Calculated properties

* beta-V₃S: r2SCAN V/N 12.4 A^3/atom [experimental value: V3S (I-42m): volume 12.86 Å³/atom (diffraction)]
* La₄Pd₅Au₂ (space group P2/m): r2SCAN volume-specific absorption cross-section σ_abs/V of a small sphere in H₂O (400–700 nm) 15 μm²/μm³, volume-specific absorption cross-section σ_abs/V of a small sphere in H₂O (700–1350 nm) 7.8 μm²/μm³